rVV10 gives TaHfS3Se (P3m1) a formation energy from the elements of -1.27 eV/atom.
AM05 gives InB3P2Sb2 (C2) (remark: doubtful: it includes the strain energy of another functional's geometry) a formation energy from the elements of 0.21 eV/atom.
GGA-PBEsol gives Zn<sub>3</sub>Mg<sub>3</sub>SeTe<sub>5</sub> (P3m1, no. 156) a formation energy from the elements of -0.62 eV/atom.
mBEEF gives La<sub>4</sub>RuCu intermetallic (Cmmm, no. 65) (remark: doubtful: it includes the strain energy of another functional's geometry) a formation energy from the elements of -0.17 eV/atom.
optB88-vdW gives Li<sub>6</sub>S<sub>2</sub>Se (I4/mmm, no. 139) a formation energy from the elements of -1.47 eV/atom.
optB86b-vdW gives La<sub>2</sub>PdCuZn<sub>4</sub> intermetallic (Amm2, no. 38) (remark: doubtful: it includes the strain energy of another functional's geometry) a formation energy from the elements of -0.46 eV/atom.
TPSS gives Ca2NiPd (Fm-3m) a formation energy from the elements of -0.22 eV/atom.
MACE-MPA-0 (machine-learned potential) predicts that CuCoZnGa intermetallic (F-43m, no. 216) has a formation energy from the elements of -0.11 eV/atom.
PET-OMat-S+D3(BJ) (machine-learned potential) gives Ba2SrMg6N6 (P-31m) a formation energy from the elements of -0.77 eV/atom.
AM05 gives palladium aluminum selenide (PdAl<sub>2</sub>Se<sub>4</sub>) (I-42m, no. 121) a formation energy from the elements of -0.51 eV/atom.
vdW-DF3-opt1 predicts that Rb3Sc3Te4Se2 (C2/m) (remark: doubtful: it includes the strain energy of another functional's geometry) has a formation energy from the elements of -1.44 eV/atom.
Experiment gives VPt2 (Immm) a formation enthalpy of -111.6 kJ/mol (direct synthesis calorimetry at 1473 K). GGA-PBEsol predicts that VPt<sub>2</sub> intermetallic (I4/mmm, no. 139) has a formation energy from the elements of -0.44 eV/atom.
PET-OMat-S (machine-learned potential) gives Pb<sub>2</sub>SiGe<sub>3</sub> (P3m1, no. 156) a formation energy from the elements of 0.28 eV/atom.
DFT-LDA predicts that Ga<sub>2</sub>NP (Pmc2<sub>1</sub>, no. 26) (remark: doubtful: it includes the strain energy of another functional's geometry) has a formation energy from the elements of -0.38 eV/atom.
DFT-LDA predicts that W2GeSi3 (P4/mmm) has a formation energy from the elements of -0.31 eV/atom.
r²SCAN gives scandium zinc antimonide (Sc<sub>2</sub>ZnSb) (Amm2, no. 38) a formation energy from the elements of -0.71 eV/atom.